{"compound": "LiY₂AuO₂Te₂", "space_group": "P4̄m2", "system": "+2.4% uniaxial strain along [100]", "method": "evGW0@r²SCAN", "calculated minimum direct band gap [eV]": 2.176}
{"compound": "Ba₂SnNbO₆", "space_group": "Fm3̄m", "method": "OFR2", "ΔE_f [eV per atom]": -2.61}
{"compound": "C₅H₃ClN₂O₂", "space_group": "P1", "system": "at 4 GPa", "method": "vdW-DF3-opt1", "volume [Å3/atom]": 9.4, "measured": "C5H3ClN2O2 (P1) at ambient pressure: volume = 11.50 Å³/atom (100 K, diffraction)"}
{"compound": "Mo3Si4C7", "space_group": "R3m", "method": "SevenNet-0 (machine-learned potential)", "lowest zone-center optical phonon frequency (negative if imaginary) [cm⁻¹]": 20.37}
{"compound": "Ta₃AsP₂", "space_group": "P6̄m2", "method": "PET-OMat-S (machine-learned potential)", "remark": "without LO-TO splitting", "highest Γ-point phonon frequency [cm⁻¹]": 396}
{"compound": "In2GaP3", "space_group": "I-4m2", "method": "HSE", "calculated minimum direct band gap [eV]": 1.629}
{"compound": "trigonal Se", "system": "at 6 GPa", "method": "r²SCAN+D3(BJ)", "lattice parameter along the a axis [angstrom]": 3.861, "c-axis length [angstrom]": 5.110, "crystallographic density D_x [g/cc]": 5.965, "(V − V_0)/V_0 [%]": -18.61, "measured": "Se (P3121) at ambient pressure: a = 4.36, c = 4.95 Å (298 K, crystalline); Se (α, blue, hexagonal, P3121) at ambient pressure: density = 4.79 g/cm³ (293 K)"}
{"compound": "ZnHg3TeSe3", "space_group": "Cm", "method": "Stillinger-Weber (force field)", "bulk modulus B_0 [GPa]": 54}
{"compound": "Hf3ZrC2S2", "space_group": "P3m1", "method": "MACE-MPA-0 (machine-learned potential)", "Voigt–Reuss–Hill shear modulus [GPa]": 112.5, "VRH-averaged elastic modulus E [GPa]": 278.7, "C11 [GPa]": 349.3, "C12 [GPa]": 110.8, "C13 [GPa]": 99.61, "C33 [GPa]": 286.2}
{"compound": "LiLaS₂", "space_group": "R3̄m", "method": "SevenNet-l3i5 (machine-learned potential)", "volume [Å3/atom]": 23.3}
{"compound": "Hf₂C", "space_group": "P3̄1m", "system": "on the lattice of Nb2C", "method": "HSE", "calculated energy gap [eV]": 0.00}
{"compound": "Y₂CuZnSb₂O₂", "space_group": "P4̄m2", "method": "r²SCAN+rVV10", "calculated energy gap [eV]": 0.00}
{"compound": "CaLaIrCu", "space_group": "Amm2", "method": "AM05", "ΔE_f [eV per atom]": -0.33}
{"compound": "NaBaLaI₆", "space_group": "P3", "method": "GGA-PBEsol", "C33 [GPa]": 32.52, "C44 [GPa]": 17.24, "ν_VRH": 0.307, "isotropic aggregate V_P [km/s]": 2.745, "polycrystalline shear wave velocity [km/s]": 1.449, "Debye temperature derived from elastic moduli [K]": 145.1}
{"compound": "Mn₈SeTe₇", "space_group": "P3m1", "method": "r²SCAN+rVV10", "remark": "not the ground state", "ΔE_f [eV per atom]": -0.55}
{"compound": "Hf2ZrTiO8", "space_group": "Cmm2", "system": "+1.2% biaxial strain in the (001) plane", "method": "r²SCAN", "total energy per atom referenced to zero strain [meV per atom]": 4.002, "direction-averaged in-plane stress σ_ip (positive for tension) [GPa]": 4.349}
{"compound": "B₄CO₄", "space_group": "I4̄", "method": "HLE17", "remark": "doubtful", "average electron effective mass [m₀]": 0.62}
{"compound": "BeZnS₂", "space_group": "Pmc2₁", "method": "PET-OMAD-S+D3(BJ) (machine-learned potential)", "Voigt–Reuss–Hill shear modulus [GPa]": 45.27, "VRH-averaged elastic modulus E [GPa]": 116.0, "ν_VRH": 0.282, "isotropic aggregate V_P [km/s]": 6.455, "polycrystalline shear wave velocity [km/s]": 3.559, "Debye temperature derived from elastic moduli [K]": 467.8}
{"compound": "HfPt₂S₆", "space_group": "R3̄", "method": "rVV10", "lowest zone-center optical phonon frequency (negative if imaginary) [cm⁻¹]": -38.43}
{"compound": "K2BaS2", "space_group": "I4/mmm", "method": "r²SCAN", "ΔE_f [eV per atom]": -1.41}
{"compound": "AlN", "space_group": "P4₂/mnm", "system": "+3% uniaxial strain along [110], other dimensions held", "method": "HLE16", "calculated minimum direct band gap [eV]": 4.599, "measured": "AlN (F-43m): smallest direct gap = 5.93 eV (film, spectroscopic ellipsometry)"}
{"compound": "ZnSc₂In", "space_group": "Cmcm", "method": "HSE", "bulk modulus B_0 [GPa]": 76}
{"compound": "Cr2Mn3Al", "space_group": "P4/mmm", "system": "at 5 GPa", "method": "HSE", "electronic density of states near the Fermi level (within about 0.2 eV) [states/eV per atom]": 0.221}
{"compound": "Mg₃Hg₃S₄Se₂", "space_group": "P3m1", "method": "vdW-DF3-opt2", "remark": "doubtful: the gap is so narrow that the bands may be crossed or inverted", "calculated energy gap [eV]": 0.03}
{"compound": "CdIr₂Sn₂", "space_group": "P3̄m1", "method": "r²SCAN", "electronic density of states near the Fermi level (within about 0.2 eV) [states/eV per atom]": 0.365}
{"compound": "RbBa₂SbO", "space_group": "P4/mmm", "method": "MACE-MPA-0+D3(BJ) (machine-learned potential)", "Voigt–Reuss–Hill shear modulus [GPa]": 22.93, "VRH-averaged elastic modulus E [GPa]": 57.77, "C11 [GPa]": 77.15, "C12 [GPa]": 28.21, "C13 [GPa]": 17.12, "C33 [GPa]": 81.71}
{"compound": "NbWPt₂", "space_group": "Pmmm", "method": "r²SCAN", "electronic density of states near the Fermi level (within about 0.2 eV) [states/eV per atom]": 0.703, "mean Fermi velocity ⟨v_F⟩ [10⁵ m/s]": 4.103, "polarization-averaged intraband plasma energy [eV]": 5.859, "⟨ρλ⟩ (orientational average) [10⁻¹⁶ Ω m²]": 8.483}
{"compound": "Ta₂InAl", "space_group": "I4̄m2", "method": "GGA-PBEsol", "ΔE_f [eV per atom]": 0.07}
{"compound": "Ba₂CuAgO₃", "space_group": "Cm", "method": "r²SCAN+D4", "remark": "doubtful", "hole effective mass (harmonic mean over directions) [m₀]": 3.777}
{"compound": "SnSeTe", "space_group": "P3̄m1", "method": "rev-vdW-DF2", "volume [Å3/atom]": 29.0}
{"compound": "Ba₂GaTe₄", "space_group": "P2₁/m", "method": "HSE", "volume [Å3/atom]": 37.2}
{"compound": "HgZn₃S₄", "space_group": "Cm", "system": "at 1 GPa", "method": "LDA", "volume [Å3/atom]": 20.1}